First-principles data

GGA-PBEsol gives MoAlB MAB phase (Cmcm) a θD^el of 704.9 K. Measurements on it find a Debye temperature of 676 K (from the low-temperature heat capacity, on a polycrystal).

r²SCAN gives rock-salt barium sulphide (#225) a volume of 33.1 Å³/atom. When BaS (Fm-3m) is measured, the volume is 32.58 Å³/atom (diffraction).

PET-OMAD-S (machine-learned potential) gives ScInN2 (I-42d) a stiffness matrix element C44 of 61.77 GPa, a VRH Poisson's ratio of 0.358, a vL (polycrystal) of 6.058 km/s, a transverse sound velocity vt of the polycrystalline aggregate of 2.850 km/s and a θD^el of 388.7 K.

GGA-PBEsol predicts that HfSiC2 (R3m) (-1.2% biaxial strain in the (0001) plane) has a volume of 12.7 Å³/atom.

HSE gives YAuO2 (P63/mmc) (on the lattice of ScAuO2) a calculated energy band gap of 2.92 eV.

r²SCAN predicts that AlBaGeH (#156) (remark: doubtful) has a hole eff. mass (directional harmonic avg.) of 0.819 m0.

PET-OMAD-S (machine-learned potential) gives TaNbSi (P3m1) a formation energy from the elements of -0.05 eV/atom.

GGA-PBE gives rhombohedral Al4C3 (R-3m) (-0.5% biaxial strain in the (0001) plane) a calculated minimum direct band gap of 2.003 eV.